Computed values

With GLLB-SC, we obtain for yttrium fluoroselenide [R3̄m, rhombohedral] a calculated lowest direct band-gap energy E_dir of 5.258 eV.
With GGA-PBEsol, we obtain for zinc-blende ZnTe (external pressure of 4.5 GPa) (remark: without LO-TO splitting) a top zone-centre optical mode of 206 cm⁻¹. As measured, ZnTe (zinc blende, F-43m) at ambient pressure has a highest zone-centre phonon of 177 cm⁻¹ (single crystal, 300 K, off-resonance Raman).